Computed values

r²SCAN predicts that θ-CuGa2 (-2.25% biaxial strain in the (001) plane) (remark: without LO-TO splitting) has a top zone-centre optical mode of 249 1/cm. MACE-MPA-0 (machine-learned potential) gives ordered Sn0.3Si0.2Ge0.5 in R3m (remark: without LO-TO splitting) a top zone-centre optical mode of 377 1/cm. SevenNet-l3i5 (machine-learned potential) predicts that Ba2 O6 Pb1 Ti1 in P4/mmm (remark: without LO-TO splitting) has a top zone-centre optical mode of 628 1/cm. rigid-ion Morse (force field) gives O3 Sc2 in R-3c (-2% uniaxial strain along [1-100]) (remark: without LO-TO splitting) a top zone-centre optical mode of 766 1/cm. In the lab, unstrained O3 Sc2 (Ia-3) shows a highest zone-centre phonon of 669 cm⁻¹ (powder, Raman). PET-OMat-S (machine-learned potential) predicts that Ag2 Bi1 Nb1 O6 in R-3 (remark: without LO-TO splitting) has a top zone-centre optical mode of 690 1/cm. r²SCAN gives C-type Lu2Si2O7 (remark: without LO-TO splitting) a top zone-centre optical mode of 1108 1/cm. MACE-MPA-0+D3(BJ) (machine-learned potential) gives Ga8 S1 Se5 Te2 in Pm (remark: without LO-TO splitting) a top zone-centre optical mode of 291 1/cm. PET-OMAD-S+D3(BJ) (machine-learned potential) gives ordered Cd0.5Zn0.5Se in R3m (+2% biaxial strain in the (0001) plane, other dimensions held) (remark: without LO-TO splitting) a top zone-centre optical mode of 211 1/cm. PBE predicts that L12 Au3Ni (at 6 GPa) (remark: without LO-TO splitting) has a top zone-centre optical mode of 178 1/cm. SevenNet-l3i5+D3(BJ) (machine-learned potential) gives Cu2InAlO4 in Imm2 (remark: without LO-TO splitting) a top zone-centre optical mode of 750 1/cm. PBEsol predicts that Mo1 Nb1 in Cmmm (+1.5% biaxial strain in the (100) plane) (remark: without LO-TO splitting) has a top zone-centre optical mode of 239 1/cm. LDA predicts that Cd1 Se1 Sn1 Te1 in R3m (on the lattice of SnGeSeTe) (remark: without LO-TO splitting) has a top zone-centre optical mode of 138 1/cm. MACE-MPA-0 (machine-learned potential) predicts that Al1 Ga7 N2 P6 in R3m (remark: without LO-TO splitting) has a top zone-centre optical mode of 572 1/cm. PBEsol gives Mg3 Se1 Te2 in P3m1 (+1% biaxial strain in the (0001) plane) (remark: without LO-TO splitting) a top zone-centre optical mode of 297 1/cm. PBE gives N2 Ru1 Zr1 in R-3m (+2% biaxial strain in the (0001) plane, other dimensions held) (remark: without LO-TO splitting) a top zone-centre optical mode of 532 1/cm. LDA predicts that zinc blende ZnS in F-43m (+2% biaxial strain in the (001) plane, other dimensions held) (remark: without LO-TO splitting) has a top zone-centre optical mode of 273 1/cm. When unstrained ZnS (F-43m) is measured, the highest zone-centre phonon is 277 cm⁻¹ (Raman scattering at room temperature). PBEsol predicts that Ge3Si in C2/m (+0.8% biaxial strain in the (100) plane) (remark: without LO-TO splitting) has a top zone-centre optical mode of 442 1/cm. GFN1-xTB (tight binding) gives Nb3 S8 Sn1 in R3m (remark: doubtful: it relaxed to a cell whose proportions differ from the given one's by over 8%; without LO-TO splitting) a top zone-centre optical mode of 356 1/cm. PET-OMat-S (machine-learned potential) gives B2 Co1 Pd1 in Pmn2_1 (remark: without LO-TO splitting) a top zone-centre optical mode of 684 1/cm. MACE-MPA-0 (machine-learned potential) predicts that L10 AuAg in P4/mmm (+3% uniaxial strain along [100]) (remark: without LO-TO splitting) has a top zone-centre optical mode of 138 1/cm. PBEsol predicts that B2 PtAl in Pm-3m (remark: without LO-TO splitting) has a top zone-centre optical mode of 225 1/cm. PBEsol gives an atomically thin sheet of Se2 V1 (remark: without LO-TO splitting) a top zone-centre optical mode of 352 1/cm. MACE-MPA-0 (machine-learned potential) gives Al1 Cd1 In1 O4 in R3m (-0.5% uniaxial strain along [0001]) (remark: without LO-TO splitting) a top zone-centre optical mode of 643 1/cm. LDA gives ordered Ge0.125Si0.875 in P-43m (-3.6% biaxial strain in the (001) plane) (remark: without LO-TO splitting) a top zone-centre optical mode of 510 1/cm. PBE gives KLi6BiO6 in R-3m (remark: without LO-TO splitting) a top zone-centre optical mode of 550 1/cm. r²SCAN predicts that Ge3 In2 O6 in I4/mmm (remark: without LO-TO splitting) has a top zone-centre optical mode of 779 1/cm. PET-OMat-S (machine-learned potential) predicts that Al5BP6 in Cm (remark: without LO-TO splitting) has a top zone-centre optical mode of 603 1/cm. r²SCAN predicts that Al1 N1 (remark: without LO-TO splitting) has a top zone-centre optical mode of 742 1/cm. Experimentally, Al1 N1 (F-43m) has a highest zone-centre phonon of 646 cm⁻¹ (film, infrared spectroscopic ellipsometry). MACE-MPA-0 (machine-learned potential) gives a sheet of ZrSnS4 (+2% uniaxial strain in its plane, at right angles to a shortest lattice vector, other dimensions held) (remark: without LO-TO splitting) a top zone-centre optical mode of 294 1/cm. MACE-MPA-0 (machine-learned potential) gives N3 Sc1 Y2 in P-3m1 (remark: without LO-TO splitting) a top zone-centre optical mode of 582 1/cm. PBEsol gives a sheet of Mg2PBr (remark: without LO-TO splitting) a top zone-centre optical mode of 425 1/cm. GFN1-xTB (tight binding) predicts that Al4 As2 P1 Sb1 in Pm (+1.5% uniaxial strain along [001]) (remark: without LO-TO splitting) has a top zone-centre optical mode of 407 1/cm.